Simulation summary

Q: What does revPBE give for Ge2NbSi2W (#8)?
A: The N(E) within ~0.2 eV of EF is 0.270 states/eV per atom.

Task: estimate the r²SCAN result for MnTe (#194).
Answer: N(E) within ~0.2 eV of EF 0.942 states/eV per atom, mean Fermi speed 3.040 10⁵ m/s, spin polarisation of the electronic states near the Fermi level -42.30 % and largest atomic spin magnetic moment 3.149 μB
In experiments on MnTe (NiAs type, P63/mmc), the ordered moment is 5 μB (for Mn).

Task: estimate the PBE result for Pb6Se3TeS2 (P2).
Answer: electron effective mass 0.18 m_0

Task: estimate the PBEsol result for Fe9Pd2Pt (#65).
Answer: N(E) within ~0.4 eV of EF 1.127 states/eV per atom, spin polarisation of the electronic states near the Fermi level -45.40 % and largest atomic spin magnetic moment 2.636 μB

Task: estimate the PBE+D3(BJ) result for NbS3TeW (#6) (-0.5% biaxial strain in the (001) plane).
Answer: a-axis lattice constant 5.711 Å, b-axis length 3.289 Å, cell length c 12.33 Å, crystal density 7.177 g/cm3, nearest-neighbor distance averaged over all atoms 2.471 Å and shortest Nb–X distance (X in the first shell) 2.414 Å

Task: estimate the PBE+U result for CrCu4F7 (#160).
Answer: largest atomic spin magnetic moment 3.000 μB

Q: What does PBEsol give for a freestanding sheet of ReS4Ti (-0.75% biaxial strain in its plane)?
A: The nearest-neighbor distance averaged over all atoms is 2.369 Å, the geometric thickness (center to center of the outermost atoms) is 3.096 Å, the shortest Ti–X distance (X in the first shell) is 2.374 Å and the longest Ti–neighbour distance in the first coordination sphere is 2.438 Å.

Q: What does PBE give for CoLi2MnP2 (#115) (+1% biaxial strain in the (001) plane)?
A: The out-of-plane strain ε⊥ for the (001) orientation is -0.781 %.

Q: What does r2SCAN+D3(BJ) give for a freestanding sheet of SnTe4Zr (+0.8% biaxial strain in its plane)?
A: The vacuum work function is 5.51 eV.

Q: What does PBE give for ordered Mg0.75Zn0.25O (#160) (+2% biaxial strain in the (0001) plane)?
A: The strain energy Es is 8.127 meV per atom and the mean in-plane normal stress in the tension-positive convention is 6.693 GPa.

Q: What does WC+SOC give for C2N3Nb4Zr (#166)?
A: The N(E) within ~0.2 eV of EF is 0.424 states/eV per atom.

Q: What does PBE give for Co2Fe5Ni2Pd (#123) (at 6 GPa)?
A: The magnetization M is 1.88 μ_B/atom.

Q: What does HSE06@PBE give for Be5Cd3Hg3S12Zn (#157) (-1.5% biaxial strain in the (0001) plane)?
A: The theoretical minimum vertical band gap is 1.663 eV.

Q: What does PBEsol give for ordered PbZr0.5Hf0.5O3 (#38) (on the lattice of Pb2ZrTiO6)?
A: The nearest-neighbor distance averaged over all atoms is 2.099 Å and the mean Hf-site bond distance (CN = 5) is 2.014 Å.

Task: estimate the PBEsol result for calcite-type BInO3 (-1.5% biaxial strain in the (10-10) plane).
Answer: mean atomic volume 10.3 Å3/atom
Experiment gives unstrained BInO3 (R-3c) a volume of 10.36 Å³/atom (296 K, diffraction).

Q: What does RPBE give for BaNiS2 (#129) (+2% uniaxial strain along [110]) (remark: doubtful)?
A: The N(E) within ~0.2 eV of EF is 0.492 states/eV per atom.

Q: What does GFN1-xTB (tight binding) give for N8Si5Zr (#166) (on the lattice of GeSi5N8)?
A: The theoretical band gap Eg is 1.32 eV.

Task: estimate the SevenNet-0+D3(BJ) (machine-learned potential) result for CdO2Sn (#99).
Answer: formation energy per atom -1.13 eV per atom

Task: estimate the PBE+rVV10L result for Bi3OTe2 (#164).
Answer: N(E) within ~0.4 eV of EF 0.338 states/eV per atom

Task: estimate the PET-MAD-S 1.6 (machine-learned potential) result for ordered AgCl0.5Br0.5 (#74).
Answer: mean atomic volume 22.9 Å3/atom

Q: What does PBE0@PBE give for trirutile O6Ta2Zn (-1.6% uniaxial strain along [110])?
A: The theoretical band gap Eg is 5.37 eV.
Experiment gives unstrained O6Ta2Zn (Pbcn) a band gap of 4.36 eV.

Q: What does MACE-MPA-0 (machine-learned potential) give for a freestanding sheet of MoS2?
A: The lowest zone-center optical phonon frequency (negative if imaginary) is 253.8 cm⁻¹.

Q: What does r²SCAN give for rhombohedral Cl3CsGe (+0.75% biaxial strain in the (0001) plane)?
A: The theoretical minimum vertical band gap is 2.486 eV.

Task: estimate the PBE result for a freestanding sheet of CrMoPb2Te6.
Answer: N(E) within ~0.2 eV of EF 0.673 states/eV per atom, spin polarisation of the electronic states near the Fermi level 11.79 % and largest atomic spin magnetic moment 2.538 μB